Simulation summary

| Crystal | Space group | Case | lab value | Theory | Remark | Result |
|---|---|---|---|---|---|---|
| ordered Ga<sub>0.5</sub>Al<sub>0.5</sub>P<sub>0.5</sub>Sb<sub>0.5</sub> | P222<sub>1</sub>, No. 17 | - | - | revPBE | - | theoretical bandgap energy 0.51 eV |
| TlSbPBr | R3m | (11-20) surface, 6.0 Å film | - | DFT (PBEsol) | - | mean distance to the closest neighbouring atom 2.715 Å; film thickness measured between the outermost atomic centers 5.559 Å; smallest interatomic separation 2.472 Å |
| KBr | Pm-3m | - | KBr (Fm-3m): band gap 7.6 eV | PBE0 | - | theoretical bandgap energy 6.07 eV |
| HfTiCu2Ge2 | I4mm | (100) surface, 5.5 Å film | - | DFT (PBEsol) | - | vacuum work function 4.20 eV |
| t-HfO<sub>2</sub> | - | neutral point defect V<sub>Hf</sub>, 24 atoms/cell | - | DFT (PBE) | - | mean outward NN displacement Δr around the defect 0.112 Å; largest host-atom relaxation distance 0.195 Å |
| Y3AlN4 | R-3m | (11-20) surface, 8.3 Å film | - | HSEsol | - | IP 3.38 eV |
| ordered Hf<sub>0.6</sub>Zr<sub>0.4</sub>S<sub>2</sub> | C2/m, No. 12 | ultrathin sheet, 2-layer-thick film | - | PET-MAD-S 1.6+D3(BJ) (machine-learned potential) | - | cleavage energy E<sub>cl</sub> 0.35 J/m2 |
| MgO (magnesium oxide) | - | (001)-oriented film, thickness ≈ 8 Å, Cu substituted for the outermost Mg | - | PBE+D3 | - | theoretical bandgap energy 0.00 eV |
| ordered GaP<sub>0.2</sub>As<sub>0.8</sub>(11-20) surface | R3m, No. 160 | 4.0 Å thick film | - | WC | - | IP 5.21 eV |
| InCu<sub>3</sub>O<sub>2</sub> (indium copper oxide) | R-3m, No. 166 | (0001) slab, 13.1 Å thick film | - | DFT (PBE) | - | mean distance to the closest neighbouring atom 1.964 Å; film thickness measured between the outermost atomic centers 10.73 Å; smallest interatomic separation 1.850 Å |
| AuBi2 | Fm-3m | (111) surface, 16.4 Å film | - | MACE-MPA-0 (machine-learned potential) | - | E<sub>surf</sub> 0.31 J/m2 |
| TlInS2-II | R-3m | neutral In-on-Tl antisite, 28-atom cell | undoped TlInS2 (monoclinic layered, C2/c): band gap 2.23 eV (300 K, optical measurements) | revPBE | - | theoretical maximum bandgap in the neighbourhood of the Fermi energy 0.402 eV; theoretical energy of the lowest unoccupied state relative to the highest occupied state 0.402 eV |
| WMoCuAl5 | P4/mmm | - | - | optB88-vdW | - | average DOS within approximately ±0.4 eV of the Fermi level 0.176 states/eV per atom |
| rutile VO<sub>2</sub>(001) surface | - | 4.2 Å thick film | VO2 (P21/c): work function 4.81 eV | DFT (PBEsol) | - | vacuum work function 4.78 eV |
| BiSbTe<sub>3</sub> | R-3m, No. 166 | ultrathin sheet, 1 layer thick | - | optB88-vdW | doubtful: it includes the strain energy of another functional's geometry | formation energy from the elements -0.09 eV per atom |
| TiTe2 | - | sheet | - | DFT-LDA | - | vacuum work function 5.02 eV |
| Cd2SeS | Pmn21 | (100) surface, 4.3 Å film | - | DFT (PBE) | - | E<sub>vac</sub> − E<sub>CBM</sub> 3.89 eV |
| Mg-Al-Zn compound Mg<sub>5</sub>AlZn<sub>2</sub> | Amm2, No. 38 | - | - | DFT (PBE) | - | avg. distance from Zn to its 12 NNs 3.013 Å |
| Fe-Co-Pd compound Fe<sub>2</sub>CoPd | P4/mmm, No. 123 | (110) slab, 5.7 Å thick film | - | DFT (PBE) | - | vacuum work function 4.74 eV |
| Hf<sub>2</sub>ZrVN<sub>4</sub> (hafnium zirconium vanadium nitride) | Cmmm, No. 65 | - | - | DFT (PBEsol) | - | formation energy from the elements -1.67 eV per atom |
| ordered Ga<sub>0.5</sub>Al<sub>0.5</sub>As<sub>0.25</sub>P<sub>0.75</sub> | Fmm2, No. 42 | - | - | SevenNet-0 (machine-learned potential) | - | V/N 21.5 Å³ per atom |
| 2H-WSSe | P6<sub>3</sub>mc, No. 186 | - | - | PBE+D3(BJ) | - | a-axis lattice constant 3.215 Å; c lattice constant 12.44 Å |
| MgTiO3 | - | (0001) film, about 9 Å thick, with Sr for the outermost Mg | - | HSE03 | - | E<sub>vac</sub> − E<sub>CBM</sub> 0.83 eV |
| AuCu3-type LaPd<sub>3</sub>(111) surface | - | 9.6 Å thick film | - | optB88-vdW | - | average DOS within approximately ±0.2 eV of the Fermi level 0.357 states/eV per atom |